Computed values

[GGA-PBEsol] ordered In0.25Al0.75P (#115), neutral antisite In on the Al sublattice (site 1 of 4), 32-atom cell: calculated widest gap in the density of states around E_F = 1.238 eV, calculated highest occupied to lowest unoccupied eigenvalue gap = 1.238 eV
[HSE] AcPtI (actinium platinum iodide), atomically thin sheet: calculated widest gap in the density of states around E_F = 1.008 eV, calculated highest occupied to lowest unoccupied eigenvalue gap = 1.008 eV
[HISS] LaCN2F (#63): calculated widest gap in the density of states around E_F = 4.542 eV, calculated highest occupied to lowest unoccupied eigenvalue gap = 4.542 eV
[PBEsol0] cadmium(II) oxide (#59), neutral O vacancy (site 1 of 2), 24-atom cell: calculated widest gap in the density of states around E_F = 1.469 eV, calculated highest occupied to lowest unoccupied eigenvalue gap = 1.469 eV; vs measured: undoped CdO (Fm-3m): optical gap 2.1 eV (mostly optical values, may exceed electronic gap)
[r²SCAN] ordered Sn0.2Ge0.4Si0.4 (#44): calculated widest gap in the density of states around E_F = 0.217 eV, calculated highest occupied to lowest unoccupied eigenvalue gap = 0.217 eV
[HSE] Na2CoSnO4 (P2/m): calculated widest gap in the density of states around E_F = 2.857 eV, calculated highest occupied to lowest unoccupied eigenvalue gap = 2.857 eV, maximum spin magnetic moment on a single atom = 2.695 μ_B
[PBEsol0] Ca2Al2Se5 (calcium aluminum selenide) (#164): calculated widest gap in the density of states around E_F = 2.350 eV, calculated highest occupied to lowest unoccupied eigenvalue gap = 2.350 eV
[r²SCAN] K2NiF4-type dibarium stannate, C substituting for O (next to 1 Sn), 1 in 20: calculated widest gap in the density of states around E_F = 1.718 eV, calculated highest occupied to lowest unoccupied eigenvalue gap = 1.718 eV
[HSE] SnGe5Se3Te3 (Cm), In substituting for Ge (site 2 of 5), 10% In: calculated widest gap in the density of states around E_F = 0.320 eV, calculated highest occupied to lowest unoccupied eigenvalue gap = 0.000 eV
[sX-LDA] RbKPb2I6 (rubidium potassium lead iodide) (#146), neutral K self-interstitial, 30-atom cell: calculated widest gap in the density of states around E_F = 2.431 eV, calculated highest occupied to lowest unoccupied eigenvalue gap = 0.000 eV
[HSE] Ga3Al3AsSb5 (P3m1), Cd substituting for Ga (site 2 of 3), 1 in 12 (remark: doubtful): calculated widest gap in the density of states around E_F = 0.583 eV, net magnetic moment of the simulation cell (spin only) = 0.000 μ_B, maximum spin magnetic moment on a single atom = 0.000 μ_B
[HSE] In3Al3P2As4 (#156): calculated widest gap in the density of states around E_F = 1.350 eV, calculated highest occupied to lowest unoccupied eigenvalue gap = 1.350 eV
[HSE] CdHgTe2 (P3m1), Au substituting for Hg (site 2 of 2), 1 in 8: calculated widest gap in the density of states around E_F = 0.422 eV, calculated highest occupied to lowest unoccupied eigenvalue gap = 0.000 eV
[HSE] Sr2CaMoO6 (strontium calcium molybdenum oxide) (#14), vanadium substituting for Mo, 1 in 4: calculated widest gap in the density of states around E_F = 2.454 eV, calculated highest occupied to lowest unoccupied eigenvalue gap = 1.042 eV, net magnetic moment of the simulation cell (spin only) = 1 μ_B, maximum spin magnetic moment on a single atom = 0.273 μ_B; vs measured: undoped Sr2CaMoO6 (P21/c): optical gap 2.7 eV (at room temperature, from the onset of optical absorption)
[HSE] ordered Mg0.5Hg0.5Te (#122): calculated widest gap in the density of states around E_F = 1.630 eV, calculated highest occupied to lowest unoccupied eigenvalue gap = 1.630 eV
[r²SCAN] NbVO5 (niobium vanadium oxide) (#62), Ta substituting for Nb, 1 in 4: calculated widest gap in the density of states around E_F = 2.380 eV, calculated highest occupied to lowest unoccupied eigenvalue gap = 2.380 eV
[MGGAC] Mg2C (Fm-3m): calculated widest gap in the density of states around E_F = 1.398 eV, calculated highest occupied to lowest unoccupied eigenvalue gap = 1.398 eV
[GAM] 1T-platinum(IV) sulfide (#164), vanadium substituting for Pt, 16.7% V: calculated widest gap in the density of states around E_F = 0.362 eV, calculated highest occupied to lowest unoccupied eigenvalue gap = 0.000 eV; vs measured: undoped PtS2 (P-3m1): band gap 0.7 eV (powder, quoted from Hulliger)
[HSE] Zn8S4Se3Te (#25), neutral antisite Se on the S sublattice (site 2 of 2), 32-atom cell: calculated widest gap in the density of states around E_F = 1.901 eV, calculated highest occupied to lowest unoccupied eigenvalue gap = 1.901 eV
[HSEsol] Pb5CdSe3Te3 (#25): calculated widest gap in the density of states around E_F = 0.798 eV, calculated highest occupied to lowest unoccupied eigenvalue gap = 0.798 eV
[HSE] Ba2SiS4 (Ama2): calculated widest gap in the density of states around E_F = 4.107 eV, calculated highest occupied to lowest unoccupied eigenvalue gap = 4.107 eV
[r²SCAN0] phosphorus(V) bromide (#57), neutral Br vacancy (site 1 of 4), 48-atom cell (remark: doubtful): calculated widest gap in the density of states around E_F = 1.956 eV
[HSE] InGa2Al4P7 (indium gallium aluminum phosphide) (#44): calculated widest gap in the density of states around E_F = 2.160 eV, calculated highest occupied to lowest unoccupied eigenvalue gap = 2.160 eV
[r²SCAN0] Ga4BAs5 (I-4), neutral Ga-on-B antisite, 40-atom cell (remark: doubtful: the step to a band edge, which was taken from another method's bands, may not hold here): calculated widest gap in the density of states around E_F = 2.805 eV, calculated highest occupied to lowest unoccupied eigenvalue gap = 2.805 eV